{"compound": "tetragonal W-Nb compound W3Nb2", "space_group": "I4/mmm, tetragonal", "method": "r2SCAN", "theoretical band gap [eV]": 0.00}
{"compound": "cubic cesium auride", "space_group": "Pm-3m, cubic", "system": "uniaxial [001] strain of -1.2%", "method": "HSE06@PBE", "theoretical band gap [eV]": 1.00, "lab value": "unstrained CsAu (Pm-3m): optical gap 2.6 eV (optical absorption)"}